First-principles data

Task: estimate the DFT (r2SCAN) result for UCu2Si2 in P4/nmm.
Answer: volume 16 Å³/atom
In the lab, UCu2Si2 (I4/mmm) shows a volume of 15.75 Å³/atom (diffraction).

Task: estimate the EAM (force field) result for rhombohedral Pd$_4$AgCuAl$_2$ in R-3m.
Answer: volume 15 Å³/atom

Q: What does Tersoff (force field) give for orthorhombic tridymite (SiO$_2$) in C222$_1$ (under uniaxial strain of +1% in the [100] direction)?
A: The volume is 16 Å³/atom.
As measured, unstrained SiO2 (C2221) has a volume of 15.08 Å³/atom (diffraction).

Q: What does CHGNet 0.3.0 (machine-learned potential) give for hexagonal HfNiAl in P-62m (under uniaxial strain of -3.6% in the [1-100] direction)?
A: The volume is 16 Å³/atom.

Q: What does PET-OMAD-S (machine-learned potential) give for trigonal HfZr$_3$Sb$_2$P$_2$ in P3m1 ((10-10) plane strained biaxially by -1.5%)?
A: The volume is 20 Å³/atom.

Task: estimate the DFT (r2SCAN) result for cubic Mn$_6$FeAlO$_2$ in Fm-3m.
Answer: volume 12 Å³/atom

Q: What does DFT (r2SCAN) give for monoclinic Zr$_2$Hf$_2$Ge$_3$ in C2/m?
A: The volume is 21 Å³/atom.

Task: estimate the r2SCAN+D3(BJ) result for triclinic C$_{10}$H$_8$Br$_2$F$_2$Sb$_2$Pt in P-1 ((100) plane strained biaxially by -1%).
Answer: volume 13 Å³/atom

Q: What does GFN1-xTB (tight binding) give for GaIn3AlN5 in R3m?
A: The volume is 15 Å³/atom.

Q: What does hybrid DFT (HSE06) give for Ca3AsClBr2 in P4/mmm?
A: The volume is 29 Å³/atom.

Q: What does PET-OMAD-S (machine-learned potential) give for orthorhombic LiGe$_2$P$_3$ in Imm2?
A: The volume is 20 Å³/atom.

Q: What does DFT (PBEsol) give for monoclinic Ru$_4$NiAl$_5$ in C2/m?
A: The volume is 13 Å³/atom.